We ran HSE03 on β-quartz GeO₂ and found that its computed electronic band gap is 4.95 eV. When GeO2 (rutile, P42/mnm) is measured, the band gap is 4.6 eV (single crystal, spectroscopic ellipsometry).
We ran DFT-r2SCAN on a (112̄0) slab of Sn₂SiGe₃ (P3m1, No. 156) (H-terminated 6.3 Å slab) and found that its computed electronic band gap is 1.46 eV.
When FeRu₃ (Pm3̄m, No. 221) is calculated with revPBE, the computed electronic band gap is 0.00 eV.
We ran PBE0@PBE on CsKY₂Cd₂N₄ (I4̄2m, No. 121) and found that its computed electronic band gap is 1.74 eV.
We ran RPBE on a (101̄0) slab of PdTe₂ (P3̄m1, No. 164) (17.7 Å thick) and found that its computed electronic band gap is 0.00 eV. In experiments on bulk PdTe2 (P-3m1), the band gap is 0 eV (a metal, no gap).
We ran PBE0 on In3GaSbP3 (R3m) and found that its computed electronic band gap is 1.53 eV.
We ran HSEsol on ordered Si₀.₅Ge₀.₅ (P3̄m1, No. 164) and found that its computed electronic band gap is 0.61 eV. Measurements on Si0.5Ge0.5 (alloy, amorphous) find an optical gap of 1.43 eV (film, hydrogenated a-Si,Ge:H, about 50 at.% Ge, magnetron sputtered, Tauc plot).
We ran DFT (LDA) on ordered Mg₀.₆Zn₀.₄O (Immm, No. 71) and found that its computed electronic band gap is 2.44 eV.